- titanium tungsten aluminum carbide Ti3W3Al2C4 in P-3m1, trigonal: optB88-vdW calculated band gap 0.00 eV
- Pb2NiWO6 in Fm-3m, +1% uniaxial strain along [001]: DFT-PBEsol (remark: doubtful) hole mass (harmonic mean over directions) 0.714 m_e
- CaSrZrSnO6 in F-43m, cubic: rigid-ion Morse (force field) volume 13.7 Å³ per atom
- BeLa3PS4 in P-43m, cubic, +3.6% (111) biaxial strain, out-of-plane dimension fixed: DFT-PBEsol energy relative to the unstrained cell 30.32 meV/atom, mean in-plane stress, positive in tension 5.113 GPa
- Pt-Cu compound PtCu2 in I4/mmm, tetragonal: DFT-PBEsol density of states within about 0.2 eV of the Fermi level 0.363 states/eV per atom, mean Fermi velocity 7.979 10⁵ m/s, Drude plasma energy (mean over directions) 7.090 eV, Drude plasma energy (in the basal plane) 7.331 eV, Drude plasma energy (along c) 6.583 eV, resistivity times mean free path, ρλ (mean over directions) 8.059 10⁻¹⁶ Ω m²
- tetragonal barium titanate, -2% (110) biaxial strain: MACE-MPA-0+D3(BJ) (machine-learned potential) volume 12.7 Å³ per atom; vs measured: unstrained BaTiO3 (P4mm): volume 12.85 Å³/atom (diffraction)
- zirconium titanium nitride Zr2Ti3N5 in Immm, orthorhombic: DFT (LDA) (remark: doubtful: it includes the strain energy of another functional's geometry) formation energy -2.13 eV per atom
- indium gallium aluminum antimonide InGa2Al2Sb5 in Cm, monoclinic, +0.8% (010) biaxial strain: PET-OMAD-S (machine-learned potential) volume 30.2 Å³ per atom